Calculated properties

At the hybrid DFT (HSE06) level, RbTaN2 [I-42d] shows a theoretical minimum vertical gap between the valence and conduction bands of 3.47 eV. In experiments on RbTaN2 (Pbca), the band gap is 2.5 eV (powder, diffuse reflectance).
At the hybrid DFT (HSE06) level, BiZnO3 [R3] shows a theoretical minimum vertical gap between the valence and conduction bands of 2.25 eV.
According to hybrid DFT (HSE06), orthorhombic GeSb$_{4}$Te$_{6}$I$_{2}$ [No. 20] has a theoretical minimum vertical gap between the valence and conduction bands of 0.63 eV and a theoretical E$_{g}$ (with SOC) of 0.50 eV.
According to r2SCANh, rhombohedral Ge$_{2}$SeS [No. 160] has a theoretical minimum vertical gap between the valence and conduction bands of 2.52 eV, a density of 3.86 g/cc and an energy relative to competing phases of 114 meV/atom. In experiments on Ge2SeS (alloy, Pnma), the smallest direct gap is 1.38 eV (polarised absorption and photoreflectance).
According to hybrid DFT (HSE06), rhombohedral NbNOF$_{6}$ [No. 146] has a theoretical minimum vertical gap between the valence and conduction bands of 4.69 eV.
At the hybrid DFT (HSE06) level, rhombohedral CrAl$_{3}$O$_{6}$ [No. 146] shows a theoretical minimum vertical gap between the valence and conduction bands of 5.66 eV.
According to DFT (r2SCAN), monoclinic V$_{2}$ZrO$_{7}$ [No. 15] has a theoretical minimum vertical gap between the valence and conduction bands of 3.13 eV. In the lab, V2ZrO7 (Pa-3) shows an optical gap of 2.05 eV (ceramic, 298 K, UV-vis absorption).
According to hybrid DFT (HSE06), hexagonal NbTaNa$_{2}$O$_{4}$ [No. 187] has a theoretical minimum vertical gap between the valence and conduction bands of 2.22 eV.
At the hybrid DFT (HSE06) level, monoclinic InLuCaSrTe$_{4}$ [No. 10] shows a theoretical minimum vertical gap between the valence and conduction bands of 1.69 eV.
At the HSE06+D3 level, CdInAsS [R3m] shows a theoretical minimum vertical gap between the valence and conduction bands of 1.00 eV, a density of 5.34 g/cc and an energy relative to competing phases of 22 meV/atom.
According to r2SCANh, HgCdAs4 [F222] has a theoretical minimum vertical gap between the valence and conduction bands of 1.09 eV, a density of 6.66 g/cc and an energy relative to competing phases of 16 meV/atom.
At the hybrid DFT (HSE06) level, hexagonal Ta$_{7}$Cu$_{3}$O$_{19}$ [No. 176] shows a theoretical minimum vertical gap between the valence and conduction bands of 2.65 eV.
At the hybrid DFT (HSE06) level, orthorhombic GaInHgTe$_{4}$ [No. 19] shows a theoretical minimum vertical gap between the valence and conduction bands of 1.23 eV.
At the hybrid DFT (HSE06) level, tetragonal KCsI$_{2}$ [No. 129] shows a theoretical minimum vertical gap between the valence and conduction bands of 4.88 eV.
According to hybrid DFT (HSE06), triclinic CuAg$_{3}$Si$_{2}$Te$_{6}$ [No. 1] has a theoretical minimum vertical gap between the valence and conduction bands of 0.93 eV.
At the DFT (r2SCAN) level, KNaLiBaInTe3 [P3m1] shows a theoretical minimum vertical gap between the valence and conduction bands of 1.33 eV and a theoretical E$_{g}$ (with SOC) of 1.10 eV.
According to hybrid DFT (HSE06), tetragonal Co$_{3}$Ca$_{2}$SrN$_{3}$ [No. 131] has a theoretical minimum vertical gap between the valence and conduction bands of 0.68 eV.
At the hybrid DFT (HSE06) level, Au3Sn2Ge3As6 [I-43m] shows a theoretical minimum vertical gap between the valence and conduction bands of 0.26 eV.
At the hybrid DFT (HSE06) level, orthorhombic InK$_{5}$Se$_{4}$ [No. 61] shows a theoretical minimum vertical gap between the valence and conduction bands of 2.83 eV.
According to r2SCAN+rVV10, monoclinic In$_{4}$Te$_{7}$Se$_{3}$ [No. 6] has a theoretical minimum vertical gap between the valence and conduction bands of 1.26 eV.
According to DFT (r2SCAN), tetragonal NiMgLi$_{3}$O$_{2}$F$_{3}$ [No. 129] has a theoretical minimum vertical gap between the valence and conduction bands of 2.80 eV.
According to hybrid DFT (HSE06), orthorhombic CeBa$_{2}$S$_{4}$ [No. 55] has a theoretical minimum vertical gap between the valence and conduction bands of 2.39 eV.
At the HSE06+D3 level, BaBi2O4 [R-3m] shows a theoretical minimum vertical gap between the valence and conduction bands of 3.60 eV, a density of 7.43 g/cc and an energy relative to competing phases of 99 meV/atom.
According to hybrid DFT (HSE06), orthorhombic GaSbSe [No. 62] has a theoretical minimum vertical gap between the valence and conduction bands of 1.38 eV.
According to hybrid DFT (HSE06), hexagonal perovskite barium nickel trioxide has a theoretical minimum vertical gap between the valence and conduction bands of 3.35 eV, a density of 6.15 g/cc and an energy relative to competing phases of -10 meV/atom.
According to HSE06+D3, monoclinic Bi$_{2}$Se$_{3}$ [No. 12] has a theoretical minimum vertical gap between the valence and conduction bands of 0.88 eV, a density of 7.53 g/cc and an energy relative to competing phases of 60 meV/atom. Experiment gives Bi2Se3 (hexagonal, R-3m) a density of 7.5 g/cm³ (298 K). Experiment gives Bi2Se3 (tetradymite, R-3m) a band gap of 0.27 eV (298 K).
At the hybrid DFT (HSE06) level, orthorhombic Al$_{4}$MnAs$_{2}$P$_{2}$Se [No. 44] shows a theoretical minimum vertical gap between the valence and conduction bands of 2.16 eV, a density of 3.36 g/cc and an energy relative to competing phases of 39 meV/atom.
At the hybrid DFT (HSE06) level, cubic IrTiLiSi [No. 216] shows a theoretical minimum vertical gap between the valence and conduction bands of 2.42 eV.
At the hybrid DFT (HSE06) level, chalcopyrite ZnGeAs$_{2}$ shows a theoretical minimum vertical gap between the valence and conduction bands of 1.12 eV. When it is measured, the band gap is 1.16 eV (chalcopyrite).
At the hybrid DFT (HSE06) level, cubic Bi$_{3}$LuSr$_{3}$ [No. 198] shows a theoretical minimum vertical gap between the valence and conduction bands of 0.96 eV.
According to hybrid DFT (HSE06), La3Ag3Bi4 [I-43d] has a theoretical minimum vertical gap between the valence and conduction bands of 0.91 eV, a density of 9.33 g/cc and an energy relative to competing phases of 31 meV/atom.
At the hybrid DFT (HSE06) level, monoclinic AuAgSiSe$_{3}$ [No. 9] shows a theoretical minimum vertical gap between the valence and conduction bands of 2.41 eV.